| Compound | Symmetry | System | Method | Remark | Calculated largest spacing between adjacent energy levels near the Fermi level [eV] | Calculated ε(lowest unoccupied) − ε(highest occupied) [eV] | measured |
|---|---|---|---|---|---|---|---|
| ordered MgS$_{0.5}$Se$_{0.5}$ | I$\bar{4}$2d, No. 122 | point defect I$_\text{S}$, 6.25% I doping | HSE06 | - | 3.796 | 0.000 | - |
| Ge$_6$S$_3$SeTe$_2$ | P1, No. 1 | neutral point defect V$_\text{S}$ (5-fold site), calculated in a cell of 24 atoms | HSE03 | - | 0.347 | 0.347 | - |
| lead scandium tantalate | Pmm2, No. 25 | point defect Cl$_\text{O}$ (site 3 of 5), 16.7% Cl doping | LDA | doubtful: the moment doesn't fit the electron count, so bands are partly filled on this k-mesh | 1.978 | 0.000 | - |
| AlB2N3 | P63mc | In substituting for Al, 12.5% In | TASK | - | 4.367 | 4.367 | - |
| pyrite-type zinc peroxide | - | - | HSE06 | - | 4.471 | 4.471 | ZnO2 (Pa-3): band gap = 4.6 eV (nanostructure, optical absorption) |
| BaVS$_2$O$_8$ | R$\bar{3}$, No. 148 | point defect W$_\text{V}$, 1 in every 4 substituted | PBEsol | - | 0.952 | 0.000 | - |
| In$_3$P$_2$As | P$\bar{4}$m2, No. 115 | point defect Sn$_\text{In}$ (site 2 of 3), 1 in every 24 substituted | r2SCAN | - | 0.522 | 0.000 | - |
| calcium tungstate | P2/c, No. 13 | neutral point defect Ar$_\text{i}$, calculated in a cell of 24 atoms | HSE06 | - | 4.534 | 4.534 | - |